The (100) surface of InGa4As5 in I-4 (13.7 Å film) was studied in LDA, where its electron affinity (EA) equals 4.34 eV. A (11-20)-oriented surface of SnGe2SeTe2 in P3m1 (film thickness 4.2 Å) was studied in PBEsol, where its nearest-neighbor distance averaged over all atoms equals 2.691 Å, its extent of the slab's atomic coordinates along the surface normal equals 2.325 Å and its separation of the closest pair of atoms equals 2.555 Å. P_As in ThCr2Si2-type Rh2BaAs2 (sublattice concentration 1/10) was studied in PBEsol, where its density of states N(E) averaged over approximately EF ± 0.4 eV equals 0.647 states/eV per atom. Within PBE+D4, a (110)-oriented surface of zinc blende aluminum arsenide (film thickness 4.1 Å) is found to have an ionization potential of 5.63 eV. Experiment gives AlAs (F-43m) an ionisation energy of 6 eV. Within vdW-DF-cx, Mn_Li (next to 8 Li) in InLi3 in Fm-3m (sublattice concentration 1/24) is found to have a density of states N(E) averaged over approximately EF ± 0.4 eV of 0.395 states/eV per atom, a spin polarisation of the electronic states near the Fermi level of -5.68 %, a total spin magnetic moment of the cell of 3.345 μ_B and a maximum site-projected spin moment of 3.929 μ_B. Yb4S3O in Pm-3m was studied in WC (remark: doubtful: it includes the strain energy of another functional's geometry), where its excess enthalpy over a mechanical mixture of Fm-3m YbO and Fm-3m YbS equals 154.7 meV/atom. The (010) surface of In3GaAlP5 in Imm2 (6.0 Å film) was studied in r2SCAN, where its electron affinity (EA) equals 4.87 eV. Ta2AgNa3Sb2O12 in R3 was studied in PBEsol (remark: doubtful: it includes the strain energy of another functional's geometry), where its excess enthalpy over a mechanical mixture of R-3 Ag2TaSbO6 and R-3 Na2TaSbO6 equals -1.402 meV/atom. Si3Ge in Imm2 was studied in BLYP (remark: doubtful: it includes the strain energy of another functional's geometry), where its ΔEf equals 0.04 eV atom⁻¹. The (11-20) surface of MoP in P63/mmc (12.9 Å film) was studied in r2SCAN, where its surface energy per unit area equals 1.78 J/m2. Within rev-vdW-DF2, a two-dimensional crystal of tungsten disulfide in P6_3/mmc (4 monolayers) is found to have an electron affinity (EA) of 4.22 eV. Experimentally, WS2 (R3m) has an electron affinity of 3.62 eV (film, 1 layer, inverse photoemission with UPS). N substituting for O (site 3 of 3) in GeSn3O8 in Immm (1 in 16) was studied in r2SCAN, where its total spin magnetic moment of the cell equals 1 μ_B and its maximum site-projected spin moment equals 0.621 μ_B.